{"formula": "ZnMgCd₄N₄", "sg": "No. 123", "case": "(1,1) superlattice", "xc": "TPSS", "D(E) averaged from about 0.4 eV below to about 0.4 eV above E_F [states/eV per atom]": 0.179}
{"formula": "Zn₂Co₂Ru₂SiGe", "sg": "No. 115", "case": "(2,2) superlattice", "xc": "SevenNet-l3i5 (machine-learned potential)", "V/N [Å³/atom]": 12.6}
{"formula": "4H-zinc sulfide", "xc": "DFT (PBEsol)", "V/N [Å³/atom]": 19.2, "lab value": "volume = 19.81 Å³/atom (4-layer polytype, diffraction)"}
{"formula": "AsSbSe₂Te", "case": "2D form", "xc": "PBEsol+D3(BJ)", "remark": "doubtful", "calculated E_g (direct) [eV]": 0.993}
{"formula": "NiPt₂Co", "sg": "No. 47", "xc": "AM05", "D(E) averaged from about 0.4 eV below to about 0.4 eV above E_F [states/eV per atom]": 1.291, "spin polarisation in the vicinity of the Fermi level [%]": -41.15, "maximum spin magnetic moment on a single atom [μ_B]": 1.856}
{"formula": "PdTiHfZrSi₄", "sg": "No. 6", "case": "(1,1) superlattice", "xc": "DFT (PBEsol)", "formation energy [eV atom⁻¹]": -0.70}
{"formula": "Al₄NiRhRu₂", "sg": "No. 25", "xc": "SCAN", "remark": "doubtful: it includes the strain energy of another functional's geometry", "formation energy [eV atom⁻¹]": -0.99}
{"formula": "magnesium chloride", "case": "2D form", "xc": "HSEsol", "electron affinity χ [eV]": 1.86}
{"formula": "Ga₃In₃P₂As₂Sb₂", "sg": "No. 25", "case": "(1,1) superlattice", "xc": "PET-MAD-S 1.6+D3(BJ) (machine-learned potential)", "V/N [Å³/atom]": 26.2}
{"formula": "TiZrN", "sg": "No. 31", "xc": "DFT (PBE)", "formation energy [eV atom⁻¹]": -1.23}
{"formula": "cristobalite-type boron phosphate", "xc": "DFT (PBEsol)", "volumetric mass density [g/cc]": 2.738, "average nearest-neighbor distance [Å]": 1.478, "a-axis lattice constant [Å]": 4.385, "c-axis length [Å]": 6.674, "mean bond length at the B site for 4-fold coordination [Å]": 1.466, "lab value": "density = 2.802 g/cm³ (high-cristobalite type, X-ray density), a = 4.338, c = 6.651 Å (tetragonal, ordered low-cristobalite superstructure, 293 K, powder X-ray diffraction with LaB6 standard)"}
{"formula": "IrPd", "sg": "P4/mmm", "case": "1 + 1 superlattice", "xc": "DFT (PBEsol)", "D(E) averaged from about 0.4 eV below to about 0.4 eV above E_F [states/eV per atom]": 1.292, "Voigt–Reuss–Hill shear modulus [GPa]": 133.1, "isotropic Young's modulus in the Voigt–Reuss–Hill (VRH) scheme [GPa]": 347.0, "orientationally averaged unscreened plasma frequency [eV]": 7.704, "free-carrier plasma energy in the ab plane [eV]": 7.763, "ω_p ∥ c [eV]": 7.587}
{"formula": "BiSbSe₂Te", "case": "2D form, bilayer, 180° twist, Se on top of Te", "xc": "PBEsol+D3", "IP [eV]": 5.35}
{"formula": "ScLiSeS", "sg": "No. 156", "case": "(2,2) superlattice", "xc": "DFT (PBE)", "remark": "doubtful: differences from other cells or methods may come from unequal k-meshes, smearings or other settings", "electron effective mass [m_0]": 1.07}
{"formula": "indium monotelluride", "case": "2D form, bilayer, parallel stacking, Te over Te", "xc": "hybrid DFT (HSE06)", "calculated energy gap [eV]": 1.89}
{"formula": "Ti₂ZrHfSi₂Ge₂", "sg": "No. 6", "case": "(1,1) superlattice", "xc": "DFT (PBE)", "V/N [Å³/atom]": 16.9}
{"formula": "cobalt dioxide", "case": "2D form, bilayer, parallel stacking, O above subsurface O", "xc": "r2SCAN+D3(BJ)", "D(E) averaged from about 0.2 eV below to about 0.2 eV above E_F [states/eV per atom]": 0.653, "spin polarisation in the vicinity of the Fermi level [%]": -98.64, "maximum spin magnetic moment on a single atom [μ_B]": 0.719, "bilayer E_bind per unit area [J/m2]": 0.330}
{"formula": "GaS", "case": "sheet", "xc": "HSE06@PBE", "electron affinity χ [eV]": 3.45}
{"formula": "tungsten disulfide", "case": "2D form, double layer, interlayer rotation 180°, S–S eclipsed across the interface", "xc": "LAK", "IP [eV]": 5.65}
{"formula": "In₆N₂P₂SbAs", "sg": "No. 156", "case": "(2,2) superlattice", "xc": "DFT (r2SCAN)", "remark": "doubtful: it includes the strain energy of another functional's geometry", "formation energy [eV atom⁻¹]": -0.03}
{"formula": "NbTaSrLi₂O₇", "sg": "No. 107", "case": "(1,1) superlattice", "xc": "DFT (PBE)", "formation energy [eV atom⁻¹]": -2.75}
{"formula": "Zn₂STe", "sg": "No. 115", "xc": "DFT (PBEsol)", "calculated energy gap [eV]": 0.91, "lab value": "ZnS0.5Te0.5 (alloy): band gap = 2.36 eV"}
{"formula": "bismuth selenide", "case": "2D form, bilayer, parallel stacking, Se above subsurface Se", "xc": "SevenNet-l3i5+D3(BJ) (machine-learned potential)", "bilayer E_bind per unit area [J/m2]": 0.385}
{"formula": "GeBi₂Te₄", "case": "2D form, two monolayers in the same orientation, tellurium above bismuth", "xc": "HSE06@PBE", "electron affinity χ [eV]": 4.02}